Computed values

Q: What does HSE06+D3 give for C₅H₅ClIN (No. 11) (uniaxially strained by -0.75% along [001])?
A: The cell length a is 6.933 Å, the unit-cell edge length b is 6.593 Å, the length of lattice vector c is 8.434 Å, the mass density is 2.133 g/cm3, the average nearest-neighbour interatomic distance is 1.242 Å and the shortest center-to-vertex distance in the N coordination polyhedron is 1.047 Å.

Task: estimate the HSEsol result for Ta₇PbO₉ (No. 123).
Answer: C33 416.2 GPa, C44 92.92 GPa, Hill-averaged Poisson ratio 0.270, isotropic aggregate V_P 5.862 km s⁻¹, polycrystalline shear wave velocity 3.292 km s⁻¹ and θ_D from the mean sound velocity 471.4 K

Task: estimate the DFT-PBEsol result for UFe4Si4 (I4/m) (remark: not the ground state).
Answer: density of electronic states g(E) within roughly 0.2 eV on either side of the Fermi level 1.169 states/eV per atom, degree of spin polarisation around E_F 43.86 % and highest spin moment of any atom 1.517 μ_B

Q: What does DFT-HSE06 give for SnAl₂CdO₆ (No. 164)?
A: The calculated direct band gap is 0.401 eV.

Task: estimate the DFT-r2SCAN result for In₂Ca₂SrAs₄ (No. 2) (chemically ordered, P1̄).
Answer: conduction-band effective mass 0.33 m₀

Task: estimate the DFT-PBEsol result for Nb4Au3 (P6/mmm).
Answer: cell volume per atom 17 Å^3/atom

Task: estimate the DFT-r2SCAN result for Al₃CoAg₂ (No. 123).
Answer: density of electronic states g(E) within roughly 0.2 eV on either side of the Fermi level 0.196 states/eV per atom, degree of spin polarisation around E_F -10.34 %, Hill shear modulus 45.25 GPa, Hill Young's modulus E_H 121.3 GPa, C11 185.2 GPa and C12 87.34 GPa

Task: estimate the DFT-PBEsol result for LiNaCsSb (No. 11).
Answer: mass density 3.180 g/cm3, average nearest-neighbour interatomic distance 3.082 Å, cell length a 6.958 Å, unit-cell edge length b 5.719 Å, length of lattice vector c 7.496 Å and lattice angle β of the conventional cell 94.86 degrees

Task: estimate the rev-vdW-DF2 result for Ti3TeSe (Cmcm).
Answer: cell volume per atom 20 Å^3/atom

Q: What does DSH give for Pb₄SrBaO₆ (No. 38) (lattice parameters set to BaSrSn₄O₆ values)?
A: The calculated direct band gap is 2.319 eV.

Task: estimate the DFT-PBEsol result for SnCdPb₂S₄ (No. 166).
Answer: cell volume per atom 24 Å^3/atom

Q: What does PET-OMat-S (machine-learned potential) give for La2Cr2CSi2 (I4/mmm)?
A: The Hill shear modulus is 63.01 GPa, the Hill Young's modulus E_H is 146.3 GPa, the C11 is 209.8 GPa, the C12 is 52.78 GPa, the C13 is 34.23 GPa and the C33 is 73.67 GPa.

Task: estimate the DFT-r2SCAN result for Ga₃Ni₂Mn (No. 123) (remark: not the ground state).
Answer: E_form -0.3 eV/atom

Task: estimate the DFT-PBEsol result for Pd₅Ru₄ (No. 139).
Answer: cell volume per atom 14 Å^3/atom

Q: What does r2SCAN-L give for VNb₈ (No. 139)?
A: The density of electronic states g(E) within roughly 0.2 eV on either side of the Fermi level is 1.484 states/eV per atom.

Q: What does DFT-PBEsol give for AuCu2Hg (I-4m2)?
A: The E_form is 0.0 eV/atom.

Task: estimate the B1WC result for Pb₃MgSe₃Te (No. 25).
Answer: calculated direct band gap 0.727 eV and median photon energy of the optical transitions 3.262 eV

Q: What does DFT-PBEsol give for Y3Ni4Sn4 (Immm)?
A: The cell volume per atom is 19 Å^3/atom.

Task: estimate the PBEsol+DMFT result for TiCo4Ga3 (Pmmm).
Answer: calculated E_gap 0.0 eV

Task: estimate the SevenNet-l3i5 (machine-learned potential) result for Ag₃Y₂LaMg₃ (No. 38).
Answer: E_form -0.3 eV/atom

Task: estimate the DFT-HSE06 result for ZnCdMnNbO6 (P1) (no spin) (remark: doubtful: it includes the strain energy of another functional's geometry).
Answer: energy relative to the FM-initialized state 2791 meV per Mn atom

Q: What does PET-OMat-S+D3(BJ) (machine-learned potential) give for C₈H₆F₃NO (No. 2) (under 4.5 GPa)?
A: The cell volume per atom is 8 Å^3/atom.
In the lab, C8H6F3NO (P-1) at ambient pressure shows a volume of 10.30 Å³/atom (150 K, diffraction).

Task: estimate the DFT-r2SCAN result for V₂CrCN₂ (No. 69) (under biaxial strain of -1% in the (001) plane) (remark: doubtful).
Answer: net spin moment 0.0 μB/atom

Task: estimate the TPSS result for MoP (No. 194) (under biaxial strain of -2% in the (0001) plane).
Answer: density of electronic states g(E) within roughly 0.2 eV on either side of the Fermi level 0.424 states/eV per atom and average Fermi velocity 5.996 10⁵ m/s